Cs3P2Cl9 (space group P-3m1), neutral P vacancy, 28-atom cell by LDA → largest spin moment on one atom 0.136 μB
In2Al5GaO12 (space group P1) by PBEsol → mean electron mass 0.30 m_e
MgTa2O6 (space group P4_2/mnm), (001) slab, 18.4 Å film by HSE06@PBE → electron affinity 4.07 eV
Ag (space group Fm-3m) by PBE → lattice constant a 4.147 Å, density 10.04 g/cm³, mean distance to the nearest neighbour 2.932 Å, mean distance from Ag to its 12 nearest neighbours 2.932 Å; vs measured: a = 4.09 Å (fcc), density = 10.5 g/cm³ (bulk)
Cu by r2SCAN+rVV10 → density of states within about 0.2 eV of the Fermi level 0.285 states/eV per atom, mean Fermi velocity 11.39 10⁵ m/s
Sc5InN6 (space group C2/m), point defect N(i) (q = 0), 24-atom cell by PBE → largest shift of a host atom 0.368 Å
pyrite-type HAlO2, (001) slab, 4.8 Å film by HSE06@PBE → electron affinity 2.07 eV
NaAuPb (space group Fmmm) by r²SCAN → volume 24.5 Å³/atom
InBP2 (space group R3m), (11-20) slab, 3.7 Å film by RPBE → theoretical smallest direct gap 1.256 eV
HfPtBi (space group I4mm), point defect Pt(Bi) (q = 0), 27-atom cell by PBE → density of states within about 0.4 eV of the Fermi level 0.434 states/eV per atom
TaMoS3Se (space group P3m1), point defect P(S) (site 1 of 3), 1 in 12 by r²SCAN (remark: doubtful: it includes the strain energy of another functional's geometry) → substitution energy 2.10 eV
In5PSb4 (space group R3m), point defect Ge(Sb) (site 4 of 4), 1 in 12 by r²SCAN → lattice constant a 4.513 Å, lattice constant c 55.73 Å, mean distance from the doped site to its 4 nearest neighbours 2.622 Å, change in volume per atom -1.492 %
In3GaAl2N6 (space group P3m1), point defect v(N) (q = 0) (site 2 of 6), 36-atom cell by PBEsol (remark: doubtful) → net spin moment of the cell 0.125 μB, largest spin moment on one atom 0.007 μB
CGe4Si7 (space group Cm) by GFN1-xTB (tight binding) → density of states within about 0.4 eV of the Fermi level 0.133 states/eV per atom
CsZnBP2O8 (space group P-1) by MACE-MPA-0 (machine-learned potential) → volume 15.3 Å³/atom; vs measured: volume = 14.38 Å³/atom (diffraction)
ScHf3, (0001)-cut slab, about 10 Å thick, with Cd for the outermost Hf by PBEsol → work function 4.03 eV